DFT results

[PBEsol] YGa2Si2 (space group P-3m1): line resistivity at 8 nm linewidth and 300 K (square cross-section) = 23.6 micro-ohm cm
[PBEsol, fully quasi-harmonic] zinc-blende BP: fully quasi-harmonic average linear thermal expansivity at 300 K using the PBEsol functional = 3.0 ×10⁻⁶ K⁻¹ [expt.: linear thermal expansion coefficient 3.65 10⁻⁶/K (zincblende)]
[r2SCAN+rVV10] monoclinic Na2Tl2SiSe4 (space group C2/c): pressure dependence of the mean index of refraction d⟨n⟩/dP = 75.48 10⁻³ per GPa, largest stress-optical coefficient = 98.62 per TPa, highest AO figure of merit for longitudinal acoustic waves = 238.04 10⁻¹⁵ s³/kg, max. Brillouin FOM (n⁷p²/ρv) = 2923 10⁻⁹ m² s/kg
[HSE06] Cs2KBiCl6 (space group Fm-3m): theoretical band gap = 4.99 eV [expt.: optical gap 3.35 eV (powder, diffuse reflectance)]
[r²SCAN] rhombohedral W3NiP4 (space group R3m), spin-unpolarized: calculated density = 10.78 g cm⁻³, E_coh = 5.63 eV/atom, D(EF) = 0.379 per eV per atom
[r2SCAN+rVV10] Sr10As9 (space group R-3m) (remark: the magnetic order is undecided): net spin moment = 0.05 μ_B/atom
[phonons alone in r2SCAN, at 300 K] tetragonal CaHo3Ni4B16 (space group I4mm): electronic mean free path ℓ at T = 300 K calculated with r²SCAN = 10.6 nm
[AMSET (r2SCAN's bands fitted to HSE06's, with spin-orbit coupling)] orthorhombic Ba2Mg2SnN4 (space group Ibam), temperature: 300, bands: hse06, carriers: electrons, doping: 19: AMSET thermopower at n = 10¹⁹ cm⁻³ and T = 300 K = -172 uV/K, (S²σ)_max (n-type, T = 300 K, AMSET) = 12.7 μW/(cm K²), peak n-type ZT at 300 K with an assumed lattice thermal conductivity = 0.22
[G0W0 with spin-orbit coupling] tetragonal BaTa2O6 (space group P4/mmm): theoretical band gap = 3.88 eV [expt.: BaTa2O6 (orthorhombic): band gap 4.1 eV]
[r2SCAN+rVV10] tetragonal Rb4BaAs2Se (space group I4/mcm): average electron effective mass = 0.61 m_0
[r²SCAN] rhombohedral KZn4Sb3O12 (space group R3): maximum thickness-extensional electromechanical coupling k_t² = 1.2 %, d33,max = 4.5 pC/N, maximum longitudinal piezoelectric stress coefficient = 0.44 C/m², maximum e31,f = 0.64 C/m², maximum longitudinal piezoelectric voltage coefficient = 54.7 mV m/N, largest ratio of the squared effective piezoelectric coefficient e31,f to the absolute permittivity = 5.2 GPa
[r²SCAN] trigonal Tl3BiSnSe4 (space group P3m1): net spin moment = 0.00 μ_B/atom
[r2SCAN, of the electrons alone] rhombohedral InAlO3 (space group R3m): refraction index = 1.915, linear birefringence = 0.077
[r2SCAN+rVV10] CaYbN (space group P3m1): volume per atom = 21.8 Å3/atom
[r²SCAN] cubic Na3SbSe3 (space group P213): net spin moment = 0.00 μ_B/atom
[PBE] tetragonal PdAg2Au (space group P4/mmm): volume per atom = 17.1 Å3/atom
[r2SCAN+rVV10] rhombohedral KCoO2 (space group R-3m): maximum zone-center phonon frequency without the nonanalytic correction = 594 1/cm, position of the strongest Raman peak = 489 1/cm, differential Raman cross-section per unit volume of the most intense peak above 50 cm⁻¹ = 316.1 10⁻⁹ per cm and steradian, total Raman dS/dΩ (non-LO modes with ω > 50 cm⁻¹) = 353.9 10⁻⁹ per cm and steradian, Raman peak area ratio A_strongest/A_total for non-LO modes above 50 cm⁻¹ = 89 %
[r²SCAN] rhombohedral K3InF6 (space group R-3): volume per atom = 18.0 Å3/atom [expt.: K3InF6 (Fd-3): volume 17.36 Å³/atom (diffraction)]
[r2SCAN+rVV10] orthorhombic Cs2SnCl4 (space group Aea2): pressure dependence of the mean index of refraction d⟨n⟩/dP = 54.20 10⁻³ per GPa, largest stress-optical coefficient = 69.12 per TPa, highest AO figure of merit for longitudinal acoustic waves = 220.1 10⁻¹⁵ s³/kg, max. Brillouin FOM (n⁷p²/ρv) = 1516.8 10⁻⁹ m² s/kg
[r2SCAN+rVV10] NaPb2Sn2 (space group C2/m): calculated density = 7.84 g cm⁻³, E_coh = 2.91 eV/atom, D(EF) = 0.315 per eV per atom
[r²SCAN] PrLuO3 (space group Pnma): volume per atom = 14.4 Å3/atom
[HSE06] trigonal LiNb3O8 (space group P31m): volume per atom = 11.1 Å3/atom [expt.: LiNb3O8 (P21/c): volume 11.40 Å³/atom (diffraction)]
[r2SCAN+rVV10] orthorhombic K2LiAs (space group Cmcm): calculated density = 2.23 g cm⁻³, energy above the convex hull of competing phases = -2 meV atom⁻¹, E_coh = 2.22 eV/atom
[r2SCAN+rVV10] orthorhombic Mo2SBr2 (space group Cmcm): enthalpy of formation = -0.82 eV/atom